First-principles data

Task: estimate the HISS result for Sc4Ag2ZnGa [R-3m].
Answer: density of states within about 0.2 eV of the Fermi level 0.445 states/eV per atom

Task: estimate the HSE06 result for the (001) surface of monoclinic ZnAs2 (t_film = 3.9 Å).
Answer: electron affinity 4.38 eV

Q: What does AM05 give for Cd substituting for Al (12-fold site) in Mn3CoAl4 [P4/mmm] (1 in 16) (remark: doubtful: it includes the strain energy of another functional's geometry)?
A: The substitution energy is 1.63 eV.

Q: What does LDA give for potassium manganese hydride (K3MnH5) [I4/mcm, tetragonal] (remark: not the ground state)?
A: The largest spin moment on one atom is 4.620 μB.

Task: estimate the r2SCAN result for the (001) surface of nickel boride (Ni2B) [Pnma, orthorhombic] (t_film = 12.5 Å).
Answer: theoretical band gap 0.00 eV
As measured, bulk Ni2B (I4/mcm) has a band gap of 0 eV (metallic, no gap).

Q: What does MACE-MPA-0 (machine-learned potential) give for a neutral barium vacancy in barium indium oxide (BaInO3) [Pm-3m, cubic] (35-atom cell, chemical potentials of the pure elements)?
A: The formation energy is 8.37 eV.

Q: What does PBEsol give for intermetallic Hf2CrIn [P4/mmm, tetragonal]?
A: The density of states within about 0.2 eV of the Fermi level is 0.722 states/eV per atom, the mean Fermi velocity is 3.258 10⁵ m/s, the shear modulus (Hill average) is 53.00 GPa, the Young's modulus (Hill average) is 139.9 GPa, the elastic constant C11 is 213.8 GPa and the elastic constant C12 is 81.65 GPa.

Q: What does HSE06 give for titanium substituting for scandium (site 2 of 2) in Sc6AsS5 [C2/m, monoclinic] (16.7% Ti-doped)?
A: The density of states within about 0.4 eV of the Fermi level is 0.194 states/eV per atom.

Task: estimate the r2SCAN result for the (110) surface of CaSc2Pt3 [P4/mmm] (9.2 Å film) (remark: doubtful).
Answer: density of states within about 0.2 eV of the Fermi level 0.493 states/eV per atom

Q: What does r2SCAN give for a neutral rubidium vacancy in rubidium copper tantalum sulfide (Rb2CuTaS4) [Fddd, orthorhombic] (32-atom cell, chemical potentials of the pure elements)?
A: The formation energy is 3.69 eV.

Task: estimate the LDA result for cesium lithium iron sulfide (CsLiFeS2) [Cmme, orthorhombic].
Answer: theoretical gap between filled and empty levels 0.117 eV

Task: estimate the HSE06 result for Ru4Co5Ir3 [C2] (remark: doubtful: it includes the strain energy of another functional's geometry).
Answer: formation energy 0.46 eV per atom

Q: What does r2SCAN give for a neutral platinum vacancy (site 2 of 2) in platinum nickel silicide (Pt2Ni12Si7) [P-6, hexagonal] (supercell size: 42 atoms)?
A: The mean outward shift of the defect site's first shell of neighbours is -0.015 Å and the largest shift of a host atom is 0.040 Å.

Q: What does r2SCAN give for a neutral titanium-on-tantalum antisite defect (site 1 of 3) in tantalum titanium vanadium carbide (Ta3TiV2C6) [P3m1, trigonal] (supercell size: 48 atoms)?
A: The mean outward shift of the defect site's first shell of neighbours is -0.016 Å and the largest shift of a host atom is 0.073 Å.

Q: What does r²SCAN+D3(BJ) give for CaCuBN [P4/nmm]?
A: The density of states within about 0.4 eV of the Fermi level is 0.245 states/eV per atom.

Q: What does r2SCAN give for iron niobium oxide (FeNb2O6) [C2/m, monoclinic]?
A: The volume is 12.4 Å³ per atom.
Measurements on FeNb2O6 (Pbcn) find a volume of 11.43 Å³/atom (diffraction).

Task: estimate the PBEsol result for hafnium titanium palladium antimonide (Hf4Ti2PdSb) [Pm, monoclinic].
Answer: volume 18.8 Å³ per atom

Q: What does SCAN+rVV10 give for a neutral magnesium vacancy in calcium magnesium sulfide (CaMg2S3) [Immm, orthorhombic] (supercell size: 30 atoms) (remark: doubtful: the moment doesn't fit the electron count, so bands are partly filled on this k-mesh)?
A: The theoretical widest gap near the Fermi level is 3.523 eV and the theoretical gap between filled and empty levels is 0.000 eV.

Q: What does SCAN+rVV10 give for a 2D sheet of Hf3S3Se2Te?
A: The ionization energy is 5.76 eV.

Task: estimate the PBEsol result for neutral interstitial silicon in SnSi5Ge6 [P2, monoclinic] (24-atom cell, chemical potentials of the pure elements).
Answer: formation energy 3.13 eV

Q: What does PET-OMAD-S (machine-learned potential) give for calcium rhodium boride (Ca2Rh6B) [Fm-3m, cubic]?
A: The lowest optical phonon at the zone centre (negative if imaginary) is 97.65 cm⁻¹.

Task: estimate the PBEsol+DMFT result for manganese zinc oxide (MnZn2O3) [Cc, monoclinic].
Answer: largest lasting moment of a d shell in the paramagnet 4.814 μB and largest instantaneous moment of a d shell 4.833 μB

Q: What does r2SCAN give for the (010) surface of Ba2Bi2O2Te3 [C2/m, monoclinic] (t_film = 6.5 Å)?
A: The mean distance to the nearest neighbour is 2.516 Å, the distance between the film's outermost nuclei is 4.564 Å and the shortest distance between two atoms is 2.041 Å.

Q: What does PBEsol give for the (010) surface of magnesium cadmium zinc oxide (Mg2CdZnO4) [Cm, monoclinic] (t_film = 6.7 Å)?
A: The theoretical band gap is 1.78 eV.